{"formula": "MoCu", "sg": "P4/mmm", "case": "(110) surface, 7.2 Å film", "xc": "r²SCAN", "density of states within about 0.2 eV of the Fermi energy [states/eV per atom]": 0.830}
{"formula": "La8SbP3Te4", "sg": "No. 166", "case": "As-on-P substitution (As_P), substitution level 1/6", "xc": "PBEsol", "ΔE_sub [eV]": 0.08}
{"formula": "Ti4CoZn3", "sg": "No. 123", "xc": "PBEsol", "remark": "without LO-TO splitting", "highest phonon wavenumber at q = 0 (without LO–TO splitting) [cm^-1]": 297}
{"formula": "LiZnPO4", "sg": "I-4", "case": "(100) surface, 9.5 Å film", "xc": "HSE06", "calculated energy band gap [eV]": 5.68}
{"formula": "AlB3P2As2", "sg": "No. 156", "xc": "v2-sregTM", "density of states within about 0.2 eV of the Fermi energy [states/eV per atom]": 0.137}
{"formula": "RbTlBr3", "sg": "No. 148", "xc": "CAM-B3LYP", "remark": "doubtful", "calculated widest band gap in the vicinity of the Fermi level [eV]": 4.471}
{"formula": "InAsO4 (110)", "sg": "No. 141", "case": "9.7 Å thick film", "xc": "GAM", "remark": "doubtful: it includes the strain energy of another functional's geometry", "γ_surf [J/m^2]": 0.53}
{"formula": "β-MgMoO4", "case": "Ga-on-Mg substitution (Ga_Mg) (site 2 of 2), doped with 25% gallium", "xc": "GAM", "calculated widest band gap in the vicinity of the Fermi level [eV]": 3.161, "calculated energy gap between occupied and unoccupied states [eV]": 0.000, "lab value": "MgMoO4 (C2/m): optical gap 4.97 eV (the energy at which the edge's Urbach tails converge, from 100 to 500 K, by optical absorption, on a single crystal)"}
{"formula": "HgSe (100)", "sg": "No. 59", "case": "10.8 Å thick film", "xc": "HSE06", "EA [eV]": 4.72}
{"formula": "SrTe", "sg": "P63/mmc", "case": "(10-10) surface, 8.0 Å film", "xc": "GW (G₀W₀@r2SCAN)", "calculated energy band gap [eV]": 4.06, "lab value": "bulk SrTe (Fm-3m): smallest direct gap 3.6 eV (optical spectroscopy)"}
{"formula": "NiCuAl2", "sg": "No. 8", "case": "neutral Ni-on-Al antisite (Ni_Al) (next to 9 Al and 3 Ni), 36-atom supercell", "xc": "r²SCAN", "mean radial displacement of the defect's first coordination shell (positive outward) [Å]": -0.058, "maximum displacement of a host atom from its unrelaxed position [Å]": 0.093}
{"formula": "In4AlN5", "sg": "I-4m2", "case": "C substituting for N (site 3 of 3), 1 in 25", "xc": "PBEsol", "ΔE_sub [eV]": 3.74}
{"formula": "CoCu6", "sg": "No. 166", "xc": "PBEsol", "C13 [GPa]": 105.5, "C33 [GPa]": 310.5, "C44 [GPa]": 56.36, "maximum atom-resolved spin moment [μ_B]": 1.542, "νH": 0.331, "isotropic aggregate VP [km s⁻¹]": 5.342}
{"formula": "CdHg3Te4", "sg": "No. 121", "case": "neutral missing Cd atom (V_Cd), 32-atom supercell", "xc": "HSE06", "calculated widest band gap in the vicinity of the Fermi level [eV]": 0.430, "calculated energy gap between occupied and unoccupied states [eV]": 0.000}
{"formula": "Hf6Zn5CoN2", "sg": "No. 46", "case": "pair arrangement: intermediate", "xc": "r²SCAN", "E_int of the pair (< 0 for attraction) [eV]": -0.115}
{"formula": "Hf3Co4Ge4", "sg": "Immm", "case": "neutral C interstitial, 33-atom cell", "xc": "r²SCAN", "density of states within about 0.4 eV of the Fermi energy [states/eV per atom]": 0.570}